1. TaNbS₅ [I4mm, tetragonal]: GGA-PBEsol a 6.435 angstrom, c lattice constant 11.36 angstrom, calculated density 3.066 g cm⁻³, mean nearest-neighbor separation 2.312 angstrom
2. La₂CF [R3̄m, rhombohedral]: GGA-PBEsol calculated density 6.787 g cm⁻³, mean nearest-neighbor separation 2.632 angstrom, a 3.762 angstrom, c lattice constant 18.49 angstrom, average nearest-neighbor distance at the 6-coordinate F site 2.731 angstrom
3. B₃PAs₂ [Imm2, orthorhombic]: r²SCAN hole eff. mass (directional harmonic avg.) 0.244 mₑ
4. indium gallium zinc oxide (InGaZnO₄) [R3m, rhombohedral], biaxial ε_∥ = -0.75%, (0001) plane: PBE+D3(BJ) m_e* 0.18 mₑ; vs experiment: unstrained InGaZnO4 (amorphous): electron mass = 0.34 m_e
5. CoPd [Pm-3m]: MEAM (force field) total energy with respect to the P6̄m2 structure 36.11 meV/atom
6. AlBN₂ [R3m, rhombohedral], biaxial ε_∥ = +0.5%, (0001) plane: GGA-PBE ΔE vs. the undeformed cell 0.654 meV/atom, avg. in-plane stress (+ = tension) 2.725 GPa
7. Ti₄CN [I4̄m2, tetragonal]: GGA-PBE density of states within about 0.2 eV of the Fermi energy 0.525 states/eV per atom
8. SrYCo4C4 [F222], -3% biaxial strain in the (001) plane: GGA-PBEsol maximum distance from C to its first-shell neighbors 1.951 angstrom, relative change in the (001) interplanar spacing 3.391 %
9. GeSi3C3Sn [Cm]: PET-OMAD-S (machine-learned potential) E_form 0.23 eV/atom
10. La₃LuO₆ [Pm, monoclinic]: GGA-PBEsol E_form -3.51 eV/atom
11. B3 aluminium arsenide, biaxial ε_∥ = -1%, (001) plane: GW (G0W0 from LDA) calculated smallest valence-to-conduction band gap at the same k-point 2.366 eV; vs experiment: unstrained AlAs (F-43m): smallest direct gap = 3.13 eV
12. tetragonal PbTiO3 [P4mm]: PET-OMat-S (machine-learned potential) volume 14.0 Å^3/atom; vs experiment: volume = 12.68 Å³/atom (298 K, diffraction)
13. C15 LaPt2 [Fd-3m]: GGA-PBE Poisson's ratio (Voigt–Reuss–Hill average) 0.309, longitudinal sound speed in the polycrystalline material 4.091 km s⁻¹, transverse elastic wave velocity in the polycrystal 2.150 km s⁻¹, Θ_D (elastic) 263.1 K; vs experiment: Debye temperature = 236 K
14. zirconium mononitride (ZrN) [P6₃/mmc, hexagonal]: r²SCAN lowest ω_opt(Γ) (< 0 if imaginary) 177.7 cm-1
15. MgCd₂Zn₃O₆ [Cm, monoclinic], biaxial ε_∥ = +3.6%, (100) plane: HSE06@PBE calculated smallest valence-to-conduction band gap at the same k-point 2.025 eV
16. Ta₄Ti₂C₃N₃ [P6̄2m, hexagonal]: SevenNet-l3i5 (machine-learned potential) volume 11.0 Å^3/atom